Calculated properties

HfTi₂Ga₂ [P4/mbm], (100) facet, 3.6 Å thick by HSE06 (remark: doubtful: it includes the strain energy of another functional's geometry) → surface energy γ 2.21 J/m²
Ga₄Se₃Te₃ [Cm], neutral Ga_Te defect (site 2 of 3), 30-atom supercell, referenced to the pure elements by r2SCAN → defect formation energy 1.84 eV
Hf2Ta2WC5 [R-3m], Mo substituting for W, 1 in 4 by PBEsol → electronic density of states near the Fermi level (within about 0.4 eV) 0.286 states/eV per atom
Nb₂VMo [F4̄3m], neutral Va_V defect, 32-site supercell by PBEsol → electronic density of states near the Fermi level (within about 0.4 eV) 1.101 states/eV per atom
Hf₈C₂N₃ [C2/m], neutral Vac_C defect, 26-site supercell by PBEsol → electronic density of states near the Fermi level (within about 0.4 eV) 0.481 states/eV per atom
cotunnite-type MnF2 [Pnma] by r2SCAN+rVV10 (remark: not the ground state) → volume 10.5 A^3/atom [experimental value: MnF2 (P42/mnm): volume 13.10 Å³/atom (diffraction)]
MAX-phase Mo₂GaC, Br_C defect, 1 out of 8 by vdW-DF2 → electronic density of states near the Fermi level (within about 0.4 eV) 0.652 states/eV per atom
orthorhombic silver aluminate, Hf_Al defect, 1 out of 8 by PBEsol → calculated largest gap near EF 0.633 eV, calculated energy gap between occupied and unoccupied states 0.000 eV [experimental value: undoped AgAlO2 (Pna21): band gap 2.8 eV (powder)]
FeCo11Ni3Cu3 [Cm], close pair by r2SCAN → electronic density of states near the Fermi level (within about 0.4 eV) 0.750 states/eV per atom, spin polarisation of the electronic states near the Fermi level -63.76 %, total magnetization of the cell 48.73 μB, maximum local spin moment 2.898 μB, E(pair) − E(isolated defects) -0.077 eV
NbVO₅ [P2₁/m] by rev-vdW-DF2 → volume 12.3 A^3/atom
BaLaAgS₃ [P2₁/m] by r2SCAN+D4+SOC → CBM effective mass 0.78 m0
Pt₃S₃TeSe₂ [Cm] by rVV10 → bulk modulus B0 49 GPa
GaPO₂S₂ [P1], As_P defect, 1 out of 6 by BLYP+D3(BJ) (remark: doubtful: it includes the strain energy of another functional's geometry) → substitutional energy 2.79 eV
arsenic trioxide [C2] by RPA@r2SCAN (remark: doubtful: it includes the strain energy of another functional's geometry) → enthalpy of formation -1.33 eV atom⁻¹ [experimental value: As2O3 (phase not stated): formation enthalpy -157 kcal/mol (298 K)]
Hf₆Al₂N [Fm3̄m], neutral Vac_N defect, 36-site supercell by r2SCAN → electronic density of states near the Fermi level (within about 0.4 eV) 0.712 states/eV per atom
PdNi₂Ge₂ [Pm], (010) facet, 5.5 Å thick by HSE06 (remark: doubtful: it includes the strain energy of another functional's geometry) → surface energy γ 1.51 J/m²
Hf3VCN3 [Amm2], neutral N vacancy (next to 4 Hf and 2 V), 32-atom cell by PBEsol+DMFT → largest screened d-shell local moment in the paramagnetic phase 1.030 μB, highest instantaneous on-site magnetic moment of the d electrons 2.018 μB
Hf₂CoNi₆ [C2/m], (001) facet, 17.8 Å thick by HSE06 → electronic density of states near the Fermi level (within about 0.2 eV) 0.386 states/eV per atom, spin polarisation of the electronic states near the Fermi level -16.11 %, maximum local spin moment 1.927 μB
V₂HfTa₂C₅ [R3m], neutral Va_C defect (next to 6 Ta), 40-site supercell by r2SCAN → electronic density of states near the Fermi level (within about 0.4 eV) 0.371 states/eV per atom
SrGaBi [Pnma], (010) facet, 9.7 Å thick by MACE-MPA-0 (machine-learned potential) → surface energy γ 0.57 J/m²
SrPb₂C₃O₉ [C2] by RS-DDH → calculated band gap 6.26 eV
BiSbSeTe₂, Ge_Sb defect in a sheet, 1 out of 7 by r2SCAN (remark: doubtful) → work function φ 5.29 eV
YNiGe₃ [Cmmm] by PET-OMAD-S (machine-learned potential) → volume 17.5 A^3/atom
RuIr₄Co₃ [P4/mmm], (110) facet, 5.6 Å thick by r2SCAN (remark: doubtful) → average distance from each atom to its closest neighbor 2.562 angstrom, height difference between the highest and lowest nuclei in the film 3.687 angstrom, shortest nearest-neighbor distance 2.548 angstrom
Mn3TeO8 [P2], neutral Li interstitial, 24-atom cell, from the pure elements by PBEsol → defect formation energy -2.14 eV
Mg3La, (0001) film, about 8 Å thick, with Ca for the outermost La by HSE06 (remark: doubtful) → electronic density of states near the Fermi level (within about 0.2 eV) 0.651 states/eV per atom
Mo3ReS6Te2 [Pmm2], neutral S vacancy (site 3 of 3), 24-atom cell, from the pure elements by r2SCAN (remark: doubtful: it includes the strain energy of another functional's geometry) → defect formation energy 3.18 eV
W₂Fe₃P [P6₃/mmc], S_P defect, 1 out of 6 by PBEsol+DMFT → largest screened d-shell local moment in the paramagnetic phase 0.488 μB, highest instantaneous on-site magnetic moment of the d electrons 1.794 μB
Ba2AgGa4Ge3 [P-4m2], neutral Ga vacancy (site 1 of 3), 30-atom cell by r2SCAN → average outward movement of the atoms coordinating the defect site 0.099 angstrom, displacement d_max of the most displaced host atom 0.144 angstrom
Ba₃MgO [Pm3̄m] by r2SCAN+D3(BJ) → calculated band gap 0.00 eV
FrNaH₂ [P4/nmm], (100) facet, 4.5 Å thick by r2SCAN+SOC → ionization energy 3.96 eV
WMoS3Se [P-6m2], V substituting for W (site 2 of 2), 1 in 6 by HSE06+D3(BJ) (remark: doubtful) → total magnetization of the cell 0.500 μB, maximum local spin moment 0.478 μB